First-principles data

formula  symmetry  system  observed  theory  bulk modulus B<sub>0</sub> [GPa]
Cs2PbHgCl6  Fm-3m  -  -  r²SCAN+rVV10  32
HgSi2O4Cl2  R-3m  -  -  r²SCAN+rVV10  31
tetragonal ZrF<sub>4</sub>  I4<sub>1</sub>/amd, tetragonal  spin-unpolarized  -  DFT (r2SCAN)  89
orthorhombic NiCo<sub>2</sub>FeB<sub>4</sub>  Pmm2, orthorhombic  -  -  DFT (r2SCAN)  295
cubic PtCa  Pm-3m, cubic  -  -  DFT (PBE)  72
tetragonal Th<sub>4</sub>Y<sub>4</sub>La<sub>3</sub>  I4/mmm, tetragonal  -  -  DFT (r2SCAN)  38
NpRh2Al  I4/mmm  -  -  DFT (r2SCAN)  153
trigonal Sc<sub>5</sub>B<sub>4</sub>N<sub>3</sub>  P-3m1, trigonal  -  -  DFT (PBE)  193
trigonal Cd<sub>4</sub>Au  P-3m1, trigonal  -  -  DFT (r2SCAN)  49
ScMo2Al4  I4/mmm  -  -  DFT (r2SCAN)  146
Nd2FeOs3B4  C2, monoclinic  NM calculation  -  DFT (PBE)  184
cubic NiNa<sub>6</sub>Cl<sub>8</sub>  Fm-3m, cubic  -  -  r²SCAN+U  25
VO<sub>2</sub>(M1)  -  -  bulk modulus 194 GPa (monoclinic M1, single crystal, 300 K, single-crystal XRD equation of state)  r²SCAN+U  213
orthorhombic Ru<sub>7</sub>HfB  Pmma, orthorhombic  -  -  DFT (r2SCAN)  274
MgNiCuIn  F-43m  -  -  DFT (r2SCAN)  108
orthorhombic SbO<sub>2</sub>F  Cmc2<sub>1</sub>, orthorhombic  -  -  r²SCAN+rVV10  64
tetragonal ZnTi  P4/mmm, tetragonal  -  -  r²SCAN+rVV10  120
TmNi2B2C  I4/mmm  -  -  DFT (PBE)  190
rhombohedral Li<sub>3</sub>PS<sub>4</sub>  R3c, rhombohedral  -  -  DFT (r2SCAN)  32
monoclinic Ga<sub>3</sub>Na<sub>2</sub>H<sub>11</sub>  Pm, monoclinic  -  -  DFT (r2SCAN)  9
PdAu  Pm-3m  -  -  DFT (r2SCAN)  166
EuCr2As2  I4/mmm  -  -  DFT (r2SCAN)  62
monoclinic U<sub>3</sub>Tl<sub>4</sub>O<sub>11</sub>  C2/m, monoclinic  -  -  DFT (r2SCAN)  41
tetragonal Pd<sub>2</sub>ZrSi<sub>2</sub>  I4/mmm, tetragonal  spin-unpolarized  -  DFT (PBE)  161